First-principles data

HgB2C8N8 in P-3m1 was studied in SG4 (remark: doubtful: it includes the strain energy of another functional's geometry), where its enthalpy of formation equals 0.4 eV atom⁻¹.

SnGe6Si in I-4 (+2% biaxial strain parallel to (001)) was studied in PBEsol (remark: without LO-TO splitting), where its highest phonon wavenumber at q = 0 (without LO–TO splitting) equals 352 1/cm.

Within HSE06, ZrTaVSi6 in P2 is found to have a DOS within ~0.2 eV of EF of 0.205 states/eV per atom.

15R-ZnS (+4.5% biaxial strain parallel to (0001)) was studied in PET-MAD-S 1.6 (machine-learned potential) (remark: doubtful: a label or description may not fit the structure that was computed), where its average lattice thermal conductivity at room temperature equals 16.14 W/m-K, its lattice thermal conductivity perpendicular to the c axis at room temperature equals 17.00 W/m-K, its c-axis lattice thermal conductivity at room temperature equals 14.42 W/m-K and its isotopically pure lattice thermal conductivity κ_pure at room temperature, averaged over x, y and z equals 16.80 W/m-K. When ZnS (cubic, F-43m) is measured, the thermal conductivity is 27 W/(m K) (single crystal, undoped). When unstrained ZnS (phase not stated) is measured, the thermal conductivity is 0.26 W/(cm K) (300 K). When unstrained ZnS (wurtzite, P63mc) is measured, the thermal conductivity is 27 W/(m K) (in the basal plane).

Within PBEsol, Tl2BaSn2Te4 in C2/m (+3% axial strain along [010] at fixed cross-section) is found to have a lowest zone-centre optic mode frequency (negative when imaginary) of 19.27 1/cm.

A-type Y2O3 in P-3m1 (+1.5% uniaxial strain along [1-100]) was studied in r²SCAN, where its average transverse strain equals -0.620 %.

MgSnO3 in P2_1/m was studied in SevenNet-0+D3(BJ) (machine-learned potential), where its lowest zone-centre optic mode frequency (negative when imaginary) equals 79.17 1/cm.

Within PET-OMAD-S (machine-learned potential), HfNb2Mo in P4/mmm (+3% [001]/[100] shear strain) (remark: without LO-TO splitting) is found to have a highest phonon wavenumber at q = 0 (without LO–TO splitting) of 213 1/cm.

BiSb3S4TeSe in Cm was studied in optPBE-vdW, where its enthalpy of formation equals -0.3 eV atom⁻¹.

ScGa2 in P6/mmm was studied in LDA (remark: without LO-TO splitting), where its highest phonon wavenumber at q = 0 (without LO–TO splitting) equals 256 1/cm.

Within r²SCAN, HgMoO4 in C2/c (+2.4% biaxial strain parallel to (100)) (remark: doubtful: two programs disagree under PBEsol) is found to have a length of lattice vector a of 11.13 Å. As measured, HgMoO4 (C2/c) has a = 11.282, b = 6.055, c = 5.154 Å (structure determination, on the paper's own axes).

Within PBEsol, NbTi5C6 in P-3m1 (+3% uniaxial strain along [0001]) (remark: without LO-TO splitting) is found to have a highest phonon wavenumber at q = 0 (without LO–TO splitting) of 708 1/cm.

KNa2LaI6 in R3 (+1.5% biaxial strain parallel to (0001)) was studied in r²SCAN, where its mean atomic volume equals 44 A^3/atom.

AsAlNP in P222_1 was studied in r²SCAN, where its ρ equals 3.696 g/cm3, its mean nearest-neighbour (NN) spacing equals 2.100 Å, its length of lattice vector a equals 4.725 Å, its lattice parameter b equals 5.353 Å, its c equals 5.218 Å and its avg. NN distance at the As site (4 neighbors) equals 2.366 Å.

Rb4SSe in P4/mmm (+1% biaxial strain parallel to (001)) was studied in WC (remark: without LO-TO splitting), where its highest phonon wavenumber at q = 0 (without LO–TO splitting) equals 153 1/cm.

PdPt2Bi2 in R-3m (+2% biaxial strain in the (0001) plane) was studied in LDA, where its DOS within ~0.2 eV of EF equals 0.448 states/eV per atom, its strain energy per atom equals 8.463 meV/atom and its mean biaxial stress (tension positive) equals 3.206 GPa.

Ga2Al2As3Bi in R3m was studied in LDA, where its mean atomic volume equals 24 A^3/atom.

RbPSe3 in Immm was studied in r²SCAN, where its elastic-constant Debye temperature TD equals 122.3 K.

Within PBEsol, Al3Ga2Sb2As3 in Cm (+0.5% biaxial strain parallel to (001)) (remark: without LO-TO splitting) is found to have a highest phonon wavenumber at q = 0 (without LO–TO splitting) of 347 1/cm.

Mg2HgZn2Se5 in R3m (+3% axial strain along [11-20] at fixed cross-section) was studied in HSE06 (remark: without LO-TO splitting), where its highest phonon wavenumber at q = 0 (without LO–TO splitting) equals 311 1/cm.

CuPdNi2 in P2/m was studied in LDA (remark: doubtful: it includes the strain energy of another functional's geometry), where its enthalpy of mixing ΔH_mix from the R-3m end members PdNi and CuNi equals -0.295 meV/atom.

Within PBEsol, Y2InAlS6 in R3 is found to have a lowest zone-centre optic mode frequency (negative when imaginary) of 76.45 1/cm, an average electronic part of the relative permittivity of 7.647, a zero-frequency electronic refractive index (directional average) of 2.765 and an extraordinary minus ordinary refractive index of -0.001.

Within SevenNet-0 (machine-learned potential), PbSnSSe in R3m is found to have a mean atomic volume of 28 A^3/atom.

Within WC, Na4BaP2 in R-3m is found to have a directional harmonic mean hole mass ⟨1/mh*⟩⁻¹ of 0.695 m_e, a VRH shear modulus G of 19.04 GPa, an E_Hill of 47.32 GPa, a second-order elastic constant C11 of 64.23 GPa and a second-order elastic constant C12 of 22.36 GPa.